compound & symmetry & case & functional & remark & result & measured \\
\hline
Hf1 Se10 Zr4 & R3̄m, no. 166 & - & MACE-MPA-0 (machine-learned potential) & - & cell volume per atom 24 A^3/atom & - \\
Li2HfWO6 & R3 & - & optB88-vdW & doubtful & average electron effective mass 1.43 m_e & - \\
TaNbRu2 & P4/mmm & - & DFT (PBE) & - & formation enthalpy -0.3 eV atom⁻¹ & - \\
Al1 In1 P2 & P4̄m2, no. 115 & +0.5% uniaxial strain along [001] & GW (G₀W₀@PBE) & - & calculated min. direct gap 2.481 eV & Al0.5In0.5P (alloy, F-43m): smallest direct gap 2.61 eV (film, 6e+17 carriers per cm³, p-type cladding layer in laser structure, photoreflectance) \\
Br1 Cl1 Cu1 Li1 & R3m, no. 160 & - & DFT (PBE) & - & a 4.013 angstrom; c-axis length 19.31 angstrom; mass density 3.438 g/cm³; avg. NN distance r_NN 2.392 angstrom & - \\
Cd1 Mn1 S2 & Cm, no. 8 & - & DFT (PBEsol) & - & cell volume per atom 22 A^3/atom & - \\
Sn3SiO8 & Cmmm & +2% biaxial strain in the (100) plane & DFT (PBE) & - & maximum first-shell O–neighbour separation r_max 2.073 angstrom; strain component in the direction normal to (100) -0.821 % & - \\
Hf1 N2 Nb1 & P6̄m2, no. 187 & at 5 GPa & DFT (PBE) & - & mean density of states in a window of roughly ±0.2 eV centred on E_F 0.342 states/eV per atom; Fermi velocity averaged over the Fermi surface 4.608 10⁵ m/s & - \\
Cd3SiGe2N6 & C2/m & - & DFT-LDA & - & formation enthalpy -0.1 eV atom⁻¹ & - \\
K1 Li1 Nb2 Se6 & R32, no. 155 & - & DFT (PBEsol) & - & calculated bandgap 0.0 eV & - \\
Li1 Pd1 & P6̄m2, no. 187 & +3% biaxial strain in the (10-10) plane & PET-OMAD-S (machine-learned potential) & without LO-TO splitting & ω_max(Γ) 350 cm-1 & - \\
WTi3Si2Ge2 & Pm & -2.4% biaxial strain in the (001) plane & PET-OMat-S (machine-learned potential) & - & cell volume per atom 15 A^3/atom & - \\
orthorhombic thallium monochloride & - & - & DFT (PBE) & - & lowest zone-centre optic mode frequency (negative when imaginary) 20.85 cm-1; one-third of the trace of the high-frequency dielectric tensor 4.316; direction-averaged n(0) 2.077 & TlCl (Pm-3m): electronic permittivity 4.76 (293 K), refractive index 2.247 (at 589 nm) \\
Ag1 Au1 Cl6 Cs2 & Fm3̄m, no. 225 & - & DFT (PBEsol) & - & mean density of states in a window of roughly ±0.2 eV centred on E_F 0.229 states/eV per atom & - \\
AgIn3 & P63/mmc & - & DFT (PBEsol) & - & formation enthalpy 0.1 eV atom⁻¹ & - \\
Ru2 Ta1 & Fd3̄m, no. 227 & - & rSCAN & - & mean density of states in a window of roughly ±0.2 eV centred on E_F 1.186 states/eV per atom & - \\
sapphire (aluminum(III) oxide) & - & at 10 GPa & DFT-LDA & without LO-TO splitting & ω_max(Γ) 799 cm-1 & Al2O3 (corundum, R-3c) at ambient pressure: highest zone-centre phonon 751 cm⁻¹ (ceramic, Raman backscattering) \\
Ag1 Mo1 & Cmmm, no. 65 & +1% uniaxial strain along [001] & DFT (PBEsol) & - & mean density of states in a window of roughly ±0.2 eV centred on E_F 0.681 states/eV per atom; Fermi velocity averaged over the Fermi surface 5.609 10⁵ m/s; total energy per atom referenced to zero strain 0.553 meV per atom; longitudinal stress in uniaxial tension (+) or compression (−) 1.381 GPa & - \\
rock salt caesium chloride & Fm3̄m, no. 225 & -2% uniaxial strain along [110] & DFT (PBEsol) & - & calculated bandgap 4.9 eV & unstrained CsCl (Pm-3m): band gap 8.3 eV \\
HfZrN2 & P-3m1 & P-3m1 order with 25% unlike pairs & WC & - & calculated bandgap 0.0 eV & - \\
A-gadolinium sesquioxide & - & +2.4% uniaxial strain along [0001] & PBEsol+U & - & largest on-site spin moment 6.996 Bohr magnetons & - \\
GaAlS3 & C2/m & - & vdW-DF-C09 & doubtful: it includes the strain energy of another functional's geometry & formation enthalpy -1.0 eV atom⁻¹ & - \\
Al1 La2 O6 Ru1 & P4/mmm, no. 123 & at 3 GPa & DFT (PBE) & - & mean density of states in a window of roughly ±0.2 eV centred on E_F 0.296 states/eV per atom; DOS spin polarization near E_F -21.42 %; largest on-site spin moment 0.478 Bohr magnetons & - \\
Ti2GeSi3 & C222 & - & DFT (r2SCAN) & - & cell volume per atom 14 A^3/atom & - \\